Computed values

Sn2TeSe4S2 [C2]
functional: r2SCAN
remark: doubtful: it includes the strain energy of another functional's geometry
heat of formation: -0.29 eV/atom

ordered LiIn0.5Al0.5SeS [C2]
functional: r²SCAN0
theoretical minimum direct band gap: 4.031 eV

SnSe2 [I-42d], -4.5% uniaxial strain along [110], other dimensions held
functional: PET-OMat-S (machine-learned potential)
remark: without LO-TO splitting
ω_max(Γ): 235 cm-1

Sc2HfInC [P4/mmm]
functional: PBEsol
electronic density of states near the Fermi level (within about 0.4 eV): 0.405 states/eV per atom

Ca10CuAg [I4/mmm]
functional: BEEF-vdW
electronic density of states near the Fermi level (within about 0.4 eV): 1.077 states/eV per atom

Mg2LaTaO6 [P2_1/c]
functional: PBEsol
remark: doubtful
CBM effective mass: 1.56 m_0

MgCd2STe2 [P3m1]
functional: r2SCAN
second-order elastic constant C13: 28.88 GPa
second-order elastic constant C33: 76.05 GPa
second-order elastic constant C44: 12.72 GPa
Poisson's ratio from the Hill-averaged bulk and shear moduli: 0.343
longitudinal wave speed c_L in a polycrystal: 3.647 km/s
transverse acoustic velocity v_T in polycrystalline form: 1.784 km/s

Na2SnGeCl6 [R3]
functional: HISS
remark: without LO-TO splitting
ω_max(Γ): 309 cm-1

HgZn2Sn2Te5 [Imm2]
functional: PBEsol
remark: without LO-TO splitting
ω_max(Γ): 132 cm-1

InHCl [I4/mmm], at 4 GPa
functional: HSE06
remark: doubtful: two programs disagree under PBEsol; without LO-TO splitting
ω_max(Γ): 4314 cm-1

Mg2Pb3S5 [R-3m], +2% uniaxial strain along [1-100], other dimensions held
functional: r2SCAN
energy relative to the unstrained structure: 2.694 meV per atom
uniaxial stress σ (positive in tension): 1.832 GPa

PbHg2MgTe4 [I-4]
functional: LDA
B_0: 45 GPa

LaBrI2 [P2_1/m]
functional: PET-OMat-S (machine-learned potential)
V/N: 37.8 Å3/atom

Hf2GeTiO8 [Cmm2], on the lattice of Hf2ZrTiO8
functional: r2SCAN
mean NN distance: 1.984 Å
average of the 6 shortest interatomic distances from the Ge site: 1.974 Å

InGeP [Cm]
functional: PBEsol
electronic density of states near the Fermi level (within about 0.2 eV): 0.441 states/eV per atom
average Fermi velocity: 10.02 10⁵ m/s

Ba3Lu2O7 [I4/mmm], +1% biaxial strain in the (110) plane
functional: PBEsol
lowest zone-center optical phonon frequency (negative if imaginary): 41.59 cm-1

HfTiCu [I4mm], +3% uniaxial strain along [100], other dimensions held
functional: HSE06
electronic density of states near the Fermi level (within about 0.2 eV): 0.368 states/eV per atom
average Fermi velocity: 4.257 10⁵ m/s
energy relative to the unstrained structure: 9.169 meV per atom
uniaxial stress σ (positive in tension): 5.723 GPa

Zr3RuPt2 [P4/mmm]
functional: HSE06
theoretical band-gap energy: 0.00 eV

post-perovskite MgGeO3 [Cmcm], +2% biaxial strain in the (010) plane, other dimensions held
functional: PBEsol
remark: without LO-TO splitting
ω_max(Γ): 683 cm-1
experiment: unstrained MgGeO3 (R-3): highest zone-centre phonon 722 cm⁻¹ (powder, Raman and infrared spectroscopy)

MgFeF6 [R-3]
functional: PET-OMat-S (machine-learned potential)
V/N: 13.0 Å3/atom

Ti3Ir2NiSi3 [P-62m]
functional: HSE06
electronic density of states near the Fermi level (within about 0.2 eV): 0.618 states/eV per atom

CoPdNi2 [R3m], +1.2% biaxial strain in the (0001) plane
functional: LDA
total magnetic moment per atom: 0.83 μB/atom

Li2RhO2F [P-3m1]
functional: PBEsol
B_0: 104 GPa

SnHg2MgTe4 [I-4]
functional: DD-RSH-CAM+SOC
theoretical band-gap energy: 0.96 eV

As2S2Se [R-3m], on the lattice of Sb2S2Se
functional: ωB97X
theoretical minimum direct band gap: 5.790 eV

CdHg3Zn2Te6 [P3m1]
functional: PBEsol+D3(BJ)
remark: doubtful: it includes the strain energy of another functional's geometry
heat of formation: -0.15 eV/atom

SiCl3 [R-3], at 6 GPa
functional: r²SCAN+D3(BJ)
V/N: 21.8 Å3/atom

BiGaO3 [Cm], +2% biaxial strain in the (001) plane
functional: r2SCAN
energy relative to the unstrained structure: 6.143 meV per atom
mean in-plane stress (negative in compression): 3.692 GPa

HfSn3S8 [P2]
functional: MS-B86bl
mixing enthalpy with respect to Pbcn SnS2 and Pbcn HfS2: 6.327 meV per atom

HgO [R3m]
functional: r2SCAN
electronic density of states near the Fermi level (within about 0.2 eV): 0.075 states/eV per atom

NaRhF6 [R-3]
functional: rMS-RPBEl
remark: doubtful: it relaxed to a cell whose proportions differ from the given one's by over 8%
heat of formation: -1.69 eV/atom

Sr2TiPbO6 [C2/m]
functional: PBEsol
heat of formation: -2.49 eV/atom